We ran hybrid DFT (HSE06) on Sr2GdWO6 (space group C2/m) and found that its computed minimum direct band gap is 1.31 eV. When Pd4Zn5Al (space group C2/m) is calculated with DFT (r2SCAN), the N(EF) is 0.28 per eV per atom. When CaIrZn2 (space group Cmcm) is calculated with DFT (r2SCAN), the average Bader charge of Ca is 1.39 e, the average Bader charge of Ir is -1.46 e and the average Bader charge of Zn is 0.04 e. When La3MnFe8 (space group R3m) is calculated with DFT (r2SCAN), the mean Bader atomic volume of lanthanum is 20.4 Å³, the mean Bader atomic volume of manganese is 15.4 Å³ and the mean Bader atomic volume of iron is 15.5 Å³. We ran DFT (r2SCAN) on BaIrO3 (space group P6_3mc) and found that its volume is 14.7 Å3/atom. In experiments on BaIrO3 (Pm-3m), the volume is 13.79 Å³/atom (diffraction). When Au8In (space group I4/mmm) is calculated with DFT (r2SCAN), the abs. cross section per particle volume (small sphere in water, 400–700 nm) is 30 μm²/μm³ and the abs. cross section per particle volume (small sphere in water, 700–1350 nm) is 1.1 μm²/μm³. We ran DFT (r2SCAN) on Sr8Cu3In4N5 (space group Immm) and found that its occupation n_2p per N atom is 4.7 and its occupied N 2p band centre relative to EF is -2.48 eV. When MgNbPt6 (space group P4/mmm) is calculated with DFT (r2SCAN), the reflectance at 450 nm is 65 %, the reflectance at 550 nm is 60 %, the reflectance at 633 nm is 56 % and the reflectance at 650 nm is 57 %. We ran DFT (r2SCAN) on RbNdW2O8 (space group C2/c) and found that its elastic stiffness constant C46 is -13.2 GPa. When Y2IrZn (space group P21/m) is calculated with DFT (r2SCAN), the interband imaginary permittivity ε″ at 3 eV is 12 and the interband imaginary permittivity ε″ at 5 eV is 6.0. When WFe4Pd (space group F-43m) is calculated with DFT (r2SCAN), the heat of formation is 0.11 eV atom⁻¹. When Sc6RuGa2 (space group P-62m) is calculated with DFT (r2SCAN), the λ_dip (reflectance) is 530 nm and the reflectivity at the dip wavelength is 40 %. We ran DFT (r2SCAN) on Pr3CoGe2 (space group Pnma) and found that its occupation n_4p per Ge atom is 3.1 and its occupied Ge 4p band centre relative to EF is -1.99 eV. When Na2TcCl2F4 (space group C2/m) is calculated with DFT (r2SCAN), the occupation n_4d per Tc atom is 4.7, the centre of gravity of the occupied Tc 4d states with respect to the top of the valence band is -3.37 eV, the occupation n_3p per Cl atom is 5.5, the centre of gravity of the occupied Cl 3p states with respect to the top of the valence band is -2.33 eV, the occupation n_2p per F atom is 5.6 and the centre of gravity of the occupied F 2p states with respect to the top of the valence band is -4.31 eV. When Ce6AmO12 (space group R-3) is calculated with r2SCAN+U, the cerium 5d density of states at the Fermi energy per eV per cerium atom is 0.036, the cerium 4f density of states at the Fermi energy per eV per cerium atom is 3.39, the americium 6d density of states at the Fermi energy per eV per americium atom is 0.078, the americium 5f density of states at the Fermi energy per eV per americium atom is 0.69 and the oxygen 2p density of states at the Fermi energy per eV per oxygen atom is 0.048. When Rh2PtZn (space group Cm) is calculated with DFT (r2SCAN), the unscreened Drude plasma frequency ħω_p is 5.28 eV, the smallest principal Drude plasma energy ħω_p is 3.57 eV, the localised surface plasmon Q factor (−ε1/ε2) for 633 nm light is 0.47, the fraction of incident sunlight absorbed by an opaque specimen is 28 %, the T_lum (film thickness 10 nm) is 16 % and the width of the hyperbolic frequency range is 0.00 eV.